Simulation summary

Formula, Space group, Theory, Result, lab value
HfTi2VO8, Pm, HSEsol, largest spin moment on one atom 0.783 μB, -
Ba2NiOsO6, P-3m1, PBE+U, volume 13.8 Å³ per atom, volume 13.36 Å³/atom (diffraction)
Zr5Te4, I4/m, PBEsol, formation energy -0.92 eV per atom, -
CaPbZr2O6, Pmm2, PBE, electron effective mass 0.65 electron masses, -